compound, symmetry, system, method, remark, result, measured
stannite CCoTS, -, -, PBE+U, the highest of several in any direction, LO phonon frequency at Γ 327 cm^-1, -
X2-YSO, No. 15, r²SCAN-relaxed geometry, "r2SCAN with independent particles and r2SCAN's gap, at 589 nm", -, refractive index n 1.86; birefringence magnitude 0.0288, "refractive index = 1.785 (single crystal, at 633 nm, printed as n_xy)"
rock-salt tantalum monocarbide, No. 225, -, r2SCAN meta-GGA, -, ΔEf -0.69 eV per atom, "formation enthalpy = -35 kcal/mol, or -0.759 eV/atom (298 K)"
bismuthinite (bismuth(III) sulfide), -, -, SCAN, -, lattice constant a 11.545 Å; length of lattice vector b 3.996 Å; unit cell dimension c 11.142 Å, "a = 11.269, b = 3.972, c = 11.129 Å (diffraction, on the paper's own axes)"
CoGa3, P42/mnm, -, DFT (PBE), -, μ_spin(Co) 0.00 μB, -
zinc phosphorus trisulfide, No. 12, -, r2SCAN+rVV10, -, lattice constant a 5.946 Å; length of lattice vector b 10.297 Å; unit cell dimension c 6.758 Å; β angle 106.93 deg, "a = 5.98, b = 10.347, c = 6.806 Å (295 K, powder XRD, on the paper's own axes)"
Pd₂EuSi₂, No. 139, -, r2SCANh, -, ΔEf -0.85 eV per atom, -
Rh2S3, Pbcn, -, r2SCAN0, -, calculated Eg 1.95 eV, "band gap = 0.8 eV (orthorhombic, thermal gap)"
Ca(OH)2, P-3m1, -, r2SCAN meta-GGA, -, polycrystalline shear modulus G 22.5 GPa; effective isotropic Young modulus Y 56.4 GPa; Poisson's ratio (polycrystalline average) 0.254; elastic tensor component C11 108 GPa; elastic tensor component C12 34.2 GPa; elastic tensor component C33 46.8 GPa, "shear modulus = 21.2 GPa (single crystal, Brillouin scattering), Young's modulus = 52.2 GPa (single crystal, Brillouin scattering), Poisson's ratio = 0.23 (single crystal, Brillouin scattering), C11 = 99.28 GPa (portlandite), C12 = 32 GPa (portlandite, single crystal, Brillouin spectroscopy), C33 = 33.6 GPa (portlandite, single crystal, Brillouin spectroscopy)"
awaruite (Ni₃Fe), -, -, OFR2, -, μ_spin(Fe) 2.96 μB; μ_spin(Ni) 0.73 μB, "ordered moment = 3.1 μB (single crystal, for Fe, 300 K, atomically ordered, neutron scattering), ordered moment = 0.65 μB (for Ni, neutron diffraction)"
Sr-122, No. 139, -, DFT-LDA, -, calculated Eg 0.00 eV, -
lead chlorophosphate, No. 176, -, r2SCAN+rVV10, -, ΔEf -2.09 eV per atom, -
CdI2-type titanium dichloride, -, -, r2SCAN+U+rVV10, it relaxed far from the starting structure, calculated smallest valence-to-conduction band separation at the same k-point 2.24 eV, -
alpha-aluminum oxide, No. 167, -, revTPSS, -, elastic tensor component C33 468 GPa; elastic tensor component C44 142 GPa; elastic tensor component C66 157 GPa, "C33 = 501 GPa (trigonal), C44 = 147 GPa (trigonal, single crystal, 298 K, adiabatic), C66 = 167 GPa (trigonal, single crystal)"
Pt₂B, No. 194, -, "PET-OMat (a learned potential that was trained on PBE), at its own relaxed structure and not DFT's", -, volume 13.0 Å3/atom, -
tetragonal CeC2, I4/mmm, -, BEEF-vdW, -, μ_spin(Ce) 0.74 μB, "ordered moment = 1.74 μB (tetragonal, for Ce, 4.2 K)"